Compound & Space group & Functional & Cell volume per atom [A^3/atom] & experiment \\
\hline
Co1 Ga1 Ni1 V1 & F-43m & r²SCAN & 12.0 & - \\
Au1 Cu1 O2 & R-3m & r²SCAN & 14.2 & - \\
Cd3 Hg1 Se2 Te2 & R3m & GGA-PBEsol & 31.4 & - \\
CaCoNiGe2 & P42/mmc & GGA-PBEsol & 15.9 & - \\
MnIn12 & Im-3 & r²SCAN & 25.1 & - \\
Ni1 Ru1 Si3 Ti1 & Pm & GGA-PBEsol & 12.9 & - \\
C$_8$H$_7$BrS$_2$ & P-1 & rVV10 & 11.9 & - \\
P2 W1 & I4/mcm & r²SCAN & 14.6 & P2 W1 (Cmc21): volume = 14.64 Å³/atom (diffraction) \\